Calculated properties

Task: estimate the r2SCAN+rVV10 result for spherocobaltite (cobalt(II) carbonate).
Answer: heat of formation -1.43 eV atom⁻¹
In the lab, it shows a formation enthalpy of -702.5 kJ/mol (hexagonal, 298 K).

Q: What does r2SCAN-L give for Mg3Sb2 (space group P-3m1)?
A: The heat of formation is -0.45 eV atom⁻¹.
In experiments on it, the formation enthalpy is -68 kcal/mol.

Q: What does BLYP give for orthorhombic germanium monosulfide (space group Pnma, No. 62) (remark: it relaxed far from the starting structure)?
A: The heat of formation is -0.30 eV atom⁻¹.
In the lab, GeS (Pnma) shows a formation enthalpy of -69 kJ/mol (orthorhombic).

Q: What does revPBE give for cubic magnesia (space group Fm-3m, No. 225)?
A: The heat of formation is -2.53 eV atom⁻¹.
In experiments on MgO (Fm-3m), the formation enthalpy is -143.84 kcal/mol (periclase).

Q: What does revTPSS give for orthorhombic silver(I) tungstate (space group Pnn2, No. 34)?
A: The heat of formation is -1.15 eV atom⁻¹.
In experiments on Ag2WO4 (phase not stated), the formation enthalpy is -221.2 kcal/mol (298 K).

Q: What does PBE0 give for monoclinic KAsSe2 (space group Cc, No. 9)?
A: The heat of formation is -0.69 eV atom⁻¹.

Q: What does PBE0 give for wulfenite (lead(II) molybdate)?
A: The heat of formation is -1.79 eV atom⁻¹.
Measurements on it find a formation enthalpy of -1053.1 kJ/mol (tetragonal, 298 K).

Q: What does r2SCAN+D4 give for FeO (space group Fm-3m)?
A: The heat of formation is -1.29 eV atom⁻¹.
As measured, FeO (Fm-3m) has a formation enthalpy of -271.9 kJ/mol (298 K).

Q: What does HSE06, corrected for spin-orbit coupling give for tetragonal intermetallic LuAu2 (space group I4/mmm, No. 139)?
A: The heat of formation is -0.89 eV atom⁻¹.

Q: What does revTPSS give for orthorhombic molybdenum diiodide (space group Cmce, No. 64) (remark: it relaxed far from the starting structure)?
A: The heat of formation is -0.40 eV atom⁻¹.
Experiment gives it a formation enthalpy of -105 kJ/mol.

Task: estimate the SCAN result for TbScO3 (space group Pnma).
Answer: heat of formation -3.90 eV atom⁻¹

Task: estimate the r2SCAN+D4 result for Heusler SnCuRh2 (space group Fm-3m, No. 225).
Answer: heat of formation -0.38 eV atom⁻¹

Task: estimate the r2SCAN+D3 result for CrOCl (space group Pmmn).
Answer: heat of formation -2.04 eV atom⁻¹
In experiments on it, the formation enthalpy is -139 kcal/mol.

Task: estimate the MACE-MPA-0 (a learned potential that was trained on PBE), at its own relaxed structure and not DFT's result for rock-salt CsF (space group Fm-3m).
Answer: heat of formation -2.62 eV atom⁻¹
Experiment gives it a formation enthalpy of -553 kJ/mol (298 K).

Q: What does HSEsol give for 211 MAX phase AlTa2C?
A: The heat of formation is -0.67 eV atom⁻¹.

Task: estimate the r2SCAN meta-GGA result for rhombohedral gallium trifluoride.
Answer: heat of formation -2.90 eV atom⁻¹
In the lab, GaF3 (R-3c) shows a formation enthalpy of -1163 kJ/mol (hexagonal).

Q: What does optB86b-vdW give for tetragonal BaMn2P2 (barium manganese phosphide) (space group I4/mmm, No. 139)?
A: The heat of formation is -0.83 eV atom⁻¹.

Q: What does RPBE give for cubic lanthana?
A: The heat of formation is -3.28 eV atom⁻¹.
In experiments on La2O3 (A-type hexagonal, P-3m1), the formation enthalpy is -1793.7 kJ/mol.

Q: What does vdW-DF3-opt2 give for T1-pentamolybdenum trisilicide?
A: The heat of formation is -0.38 eV atom⁻¹.
Experiment gives it a formation enthalpy of -67.8 kcal/mol (298 K).

Task: estimate the rVV10 result for marcasite FeTe2 (space group Pnnm).
Answer: heat of formation -0.09 eV atom⁻¹
In the lab, it shows a formation enthalpy of -17.3 kcal/mol (ε, 298 K).

Task: estimate the revPBE+D3 result for tetragonal Ag2KPS4 (space group I-42m, No. 121).
Answer: heat of formation -0.51 eV atom⁻¹

Task: estimate the MS2 result for B11 AgTi (space group P4/nmm, No. 129).
Answer: heat of formation -0.08 eV atom⁻¹
Experiment gives AgTi (P4/nmm) a formation enthalpy of -3.199 kJ/mol (powder, direct synthesis calorimetry).

Q: What does r2SCAN meta-GGA give for Na3WO4Cl (space group P4/nmm)?
A: The heat of formation is -2.26 eV atom⁻¹.

Task: estimate the HSE06+D3 result for low-temperature germanium(IV) sulfide (space group Fdd2, No. 43).
Answer: heat of formation -0.39 eV atom⁻¹
As measured, GeS2 (P21/c) has a formation enthalpy of -125 kJ/mol (at 298 K, by fluorine bomb calorimetry).

Q: What does DFT (PBE) give for chalcopyrite AgGaS2 (space group I-42d)?
A: The heat of formation is -0.52 eV atom⁻¹.
Measurements on it find a formation enthalpy of -302.8 kJ/mol, or -0.7846 eV/atom (298 K, EMF).

Q: What does PBE0 give for alpha-strontium metatantalate?
A: The heat of formation is -3.15 eV atom⁻¹.

Task: estimate the optB88-vdW result for monoclinic Ba6SbB3S12 (space group P2_1/c, No. 14).
Answer: heat of formation -1.57 eV atom⁻¹

Q: What does revPBE give for CsCl-type CoTi?
A: The heat of formation is -0.39 eV atom⁻¹.
Experimentally, it has a formation enthalpy of -82.6 kJ/mol (298 K, direct synthesis calorimetry).

Task: estimate the optB88-vdW result for cubic CABB.
Answer: heat of formation -1.19 eV atom⁻¹

Task: estimate the DFT (PBE) result for Rb4Ge(P2S6)2 (space group C2/c).
Answer: heat of formation -0.69 eV atom⁻¹

Q: What does DFT (PBEsol) give for RhGa3 (space group P42/mnm)?
A: The heat of formation is -0.43 eV atom⁻¹.
Experiment gives it a formation enthalpy of -179.6 kJ/mol (powder, high-temperature direct synthesis calorimetry).

Task: estimate the r2SCAN+D3 result for strontium hexaferrite (SrFe12O19) (remark: D3 may have made this false).
Answer: heat of formation -1.80 eV atom⁻¹